Computed values

We ran SCAN on a (110)-oriented surface of zinc blende gallium phosphide in #216 (5.8 Å thick) and found that its electron affinity is 5.06 eV. In experiments on it, the electron affinity is 3.45 eV (single crystal, (110) face, cleaved surface, approximate preliminary value, photoemission).
We ran PBE+D3 on a (010)-oriented surface of monoclinic Al₂B₂N₃P in #8 (6.7 Å thick) and found that its electron affinity is 3.24 eV.
We ran HSE on a (001)-oriented surface of rock salt cesium chloride in #225 (10.3 Å thick) and found that its electron affinity is 0.85 eV.
When an ultrathin sheet of monoclinic MoWTe₄ in #12 (N = 2 layers) is calculated with HSE06@PBE (remark: doubtful: the step to a band edge, which was taken from another method's bands, may not hold here), the electron affinity is 3.41 eV.
When an ultrathin sheet of trigonal GaInS₂ in #164 (N = 2 layers) is calculated with HSE06@PBE, the electron affinity is 4.32 eV.
When an ultrathin sheet of ZrHf₃S₈ is calculated with rev-vdW-DF2, the electron affinity is 5.54 eV.
We ran HSE on a (112̄0)-oriented surface of 9R-zinc sulfide (5.7 Å thick) and found that its electron affinity is 2.92 eV. As measured, ZnS (zincblende, F-43m) has an electron affinity of 3.9 eV.
We ran PBEsol+D3(BJ) on a sheet of 4H-SnS2 in P63mc (3 layers) (remark: doubtful) and found that its electron affinity is 5.33 eV. When SnS2 (P-3m1) is measured, the electron affinity is 4.16 eV (single crystal, 300 K, slight surface contamination, possible band bending, XPS and IPES).
When a (001)-oriented surface of monoclinic AlGaS₃ in #12 (6.9 Å thick) is calculated with GGA-PBE, the electron affinity is 4.78 eV.
When a (112̄0)-oriented surface of trigonal Si₂GeSn in #156 (H-terminated 8.1 Å slab) is calculated with LDA, the electron affinity is 3.52 eV.
We ran HSE on an ultrathin sheet of rhombohedral WSSe in #160 (layer number N = 1) (remark: doubtful) and found that its electron affinity is 3.77 eV.
We ran r²SCAN on a (110)-oriented surface of monoclinic Ge₃Sn in #12 (H-terminated 4.0 Å slab) and found that its electron affinity is 3.09 eV.
We ran PBE+D3 on the (100) surface of Ga2PAs in C2/m (13.1 Å film) and found that its electron affinity is 4.46 eV.
We ran r2SCAN+D3(BJ) on an ultrathin sheet of CdI2-type H₂ZnO₂ (layer number N = 1) and found that its electron affinity is 1.10 eV.
When a (110)-oriented surface of sphalerite zinc selenide (11.9 Å thick) is calculated with GGA-PBE, the electron affinity is 3.86 eV. Experiment gives it an electron affinity of 4.12 eV ((110) face, photoemission ionisation energy minus band gap).
We ran GGA-PBE on a (010)-oriented surface of orthorhombic Ta₂O₅ (tantalum pentoxide) in #65 (6.5 Å thick) and found that its electron affinity is 3.85 eV. In experiments on Ta2O5 (phase not stated), the electron affinity is 3.3 eV.
We ran HSE06@PBE on the (100) surface of GaNbO4 in I-4m2 (3.8 Å film) and found that its electron affinity is 3.46 eV.
We ran SCAN on the (010) surface of CaCd2C3N6 in C2/m (16.0 Å film) and found that its electron affinity is 2.62 eV.
We ran LDA on a (112̄0)-oriented surface of rhombohedral AlBNAs in #160 (4.9 Å thick) and found that its electron affinity is 4.72 eV.
We ran PBE+D3(BJ) on an ultrathin sheet of monoclinic GaIn₅Se₆ in #8 (N = 2 layers) (remark: doubtful) and found that its electron affinity is 4.50 eV.
We ran HSE06@PBE on a (110)-oriented surface of cubic aluminum phosphide (15.6 Å thick) and found that its electron affinity is 4.21 eV.
When a (100)-oriented surface of tetragonal SnSiO₄ in #113 (6.7 Å thick) is calculated with GGA-PBEsol, the electron affinity is 5.80 eV.
When a (010)-oriented surface of orthorhombic SnS (tin monosulfide) in #62 (8.0 Å thick) is calculated with GGA-PBE, the electron affinity is 3.99 eV. Measurements on SnS (Pnma) find an electron affinity of 3.65 eV (single crystal, 300 K, XPS and IPES).
When a (112̄0)-oriented surface of wurtzite magnesium oxide in #186 (8.3 Å thick) is calculated with HSE06+D3(BJ), the electron affinity is 2.16 eV. Experimentally, MgO (Fm-3m) has an electron affinity of 0.85 eV.
When a (112̄0)-oriented surface of trigonal AlGaP₂ in #156 (7.6 Å thick) is calculated with r²SCAN, the electron affinity is 3.73 eV.
When the (11-20) surface of CdZnTe2 in R3m (6.8 Å film) is calculated with GGA-PBE, the electron affinity is 3.69 eV.
We ran LDA on a (112̄0)-oriented surface of trigonal BeHgCdTe₃ in #156 (8.9 Å thick) and found that its electron affinity is 4.30 eV.
We ran GGA-PBEsol on a (112̄0)-oriented surface of trigonal ZnMgSe₂ in #156 (8.2 Å thick) and found that its electron affinity is 3.66 eV.
We ran LDA on the (100) surface of Al5P2As3 in I-4m2 (4.0 Å film) and found that its electron affinity is 3.98 eV.
When the (001) surface of rock-salt ScN in Fm-3m (8.9 Å film) is calculated with GGA-PBE, the electron affinity is 3.48 eV.
We ran r²SCAN on a (100)-oriented surface of orthorhombic GeSiO₄ in #65 (15.3 Å thick) and found that its electron affinity is 4.67 eV.
When a (112̄0)-oriented surface of rhombohedral Al₃Ga₂As₅ in #160 (6.1 Å thick) is calculated with GGA-PBEsol, the electron affinity is 4.87 eV.